GeSi₂N₄ [P2₁/m, no. 11], -1% (001) biaxial strain
functional: PBE
lattice constant a: 7.715 Å
lattice constant b: 2.956 Å
lattice constant c: 7.849 Å
density: 3.931 g/cm³
mean distance to the nearest neighbour: 1.753 Å
shortest distance from Ge to its first shell of neighbours: 1.825 Å

Sn₄S₅Te₃ [Cm, no. 8], +3% (100) biaxial strain
functional: PBE+D3(BJ)
lattice constant a: 24.66 Å
lattice constant b: 3.922 Å
lattice constant c: 6.815 Å
density: 5.293 g/cm³
mean distance to the nearest neighbour: 2.710 Å
shortest distance from S to its first shell of neighbours: 2.614 Å

germanium(II) selenide, atomically thin sheet, uniaxial strain of +1.2% parallel to the shortest primitive vector
functional: PBEsol
lattice constant a: 3.991 Å
lattice constant b: 4.012 Å
mean distance to the nearest neighbour: 2.500 Å
height between the outermost atoms: 2.651 Å
shortest distance from Ge to its first shell of neighbours: 2.500 Å
longest distance from Ge to its first shell of neighbours: 2.689 Å

cubic dimagnesium stannide
functional: PBEsol
lattice constant a: 6.742 Å
density: 3.627 g/cm³
mean distance to the nearest neighbour: 2.919 Å
shortest distance from Sn to its first shell of neighbours: 2.919 Å
longest distance from Sn to its first shell of neighbours: 2.919 Å
experiment: a = 6.759 Å (diffraction), density 3.53 g/cm³ (298 K)

KEu2GaP2 [Ibam]
functional: PBE+U
lattice constant a: 6.406 Å
lattice constant b: 16.59 Å
lattice constant c: 6.138 Å

GaTiTaO₆ [P4₂nm, no. 102], 7.5 GPa
functional: PBE
lattice constant a: 4.619 Å
lattice constant c: 9.002 Å
density: 6.821 g/cm³
mean distance to the nearest neighbour: 1.964 Å

Mn4Ni3Pd [Im-3m], +3% biaxial strain in the (111) plane
functional: LDA
lattice constant a: 5.807 Å
density: 8.528 g/cm³
mean distance to the nearest neighbour: 2.442 Å
shortest distance from Ni to its first shell of neighbours: 2.442 Å
longest distance from Ni to its first shell of neighbours: 2.539 Å
strain normal to the (111) plane: -1.341 %

Li₄Co₃OF₈ [Cm, no. 8], -2% (100) biaxial strain
functional: r2SCAN
lattice constant a: 9.733 Å
lattice constant b: 2.764 Å
lattice constant c: 11.06 Å
density: 4.238 g/cm³
mean distance to the nearest neighbour: 1.971 Å
shortest distance from F to its first shell of neighbours: 1.918 Å

Zr5C2N3 [R-3m]
functional: PBEsol
lattice constant a: 3.258 Å
lattice constant c: 39.81 Å
density: 7.109 g/cm³
mean distance to the nearest neighbour: 2.291 Å
shortest distance from C to its first shell of neighbours: 2.291 Å
longest distance from C to its first shell of neighbours: 2.302 Å

Ru₇Co [Amm2, no. 38], -1% uniaxial deformation along [001]
functional: PBEsol
lattice constant a: 2.683 Å
lattice constant b: 8.418 Å
lattice constant c: 9.127 Å
density: 12.35 g/cm³
mean distance to the nearest neighbour: 2.583 Å
shortest distance from Ru to its first shell of neighbours: 2.572 Å

orthorhombic perovskite magnesium metagermanate, +3% uniaxial deformation along [001]
functional: PBEsol
lattice constant a: 5.108 Å
lattice constant b: 7.203 Å
lattice constant c: 5.112 Å
density: 5.118 g/cm³
mean distance to the nearest neighbour: 1.930 Å
shortest distance from Ge to its first shell of neighbours: 1.891 Å
experiment: unstrained MgGeO3 (ilmenite, R-3): density 4.97 g/cm³

cobalt(II) tantalate [C2/m, no. 12], -0.8% (001) biaxial strain
functional: PBEsol
lattice constant a: 9.718 Å
lattice constant b: 3.723 Å
lattice constant c: 6.531 Å
density: 8.010 g/cm³
mean distance to the nearest neighbour: 1.878 Å
shortest distance from Ta to its first shell of neighbours: 1.824 Å